PET-OMat-S (machine-learned potential) gives NbNiCuAl (P4mm) a C<sub>44</sub> of 113.9 GPa, a Poisson's ratio from the Hill-averaged bulk and shear moduli of 0.314, a longitudinal acoustic velocity (polycrystalline average) of 5.802 km s⁻¹, a transverse sound velocity v<sub>t</sub> of the polycrystalline aggregate of 3.019 km s⁻¹ and a θ<sub>D</sub>^el of 421.2 K.

DFT (PBE) predicts that ZnTe (F-43m) (+0.75% biaxial strain in the (001) plane) (remark: without LO-TO splitting) has a highest-frequency Γ mode without LO–TO splitting of 168 cm^-1. In experiments on unstrained ZnTe (F-43m), the highest zone-centre phonon is 176.8 cm⁻¹ (inelastic neutron scattering at room temperature).

DFT (PBE) predicts that rhombohedral CaCeFe<sub>2</sub>O<sub>6</sub> (R32) (remark: doubtful) has a density of states within about 0.2 eV of the Fermi energy of 0.809 states/eV per atom and a spin polarization around the Fermi energy of -68.50 %.

DFT (PBE) gives orthorhombic IrPt<sub>7</sub> (Cmmm) (-0.5% biaxial strain in the (001) plane) a density of states within about 0.2 eV of the Fermi energy of 1.622 states/eV per atom.

PET-OMat-S (machine-learned potential) predicts that orthorhombic CoPtPdRu (Pmmm) has a volume per atom of 14.0 A^3/atom.

DFT (PBEsol) predicts that tetragonal thorium germanate (ThGeO<sub>4</sub>) (I4<sub>1</sub>/a) (+1.5% biaxial strain in the (001) plane, other dimensions held) (remark: without LO-TO splitting) has a highest-frequency Γ mode without LO–TO splitting of 722 cm^-1.

PET-OMat-S (machine-learned potential) gives C15 TaV<sub>2</sub> (Fd-3m) (+1.6% uniaxial strain along [111]) a total energy per atom referenced to zero strain of 1.202 meV per atom and a uniaxial stress (tension positive) of 1.653 GPa.

PBEsol+SOC gives a two-dimensional crystal of platinum diselenide (PtSe<sub>2</sub>) (remark: without LO-TO splitting) a highest-frequency Γ mode without LO–TO splitting of 232 cm^-1.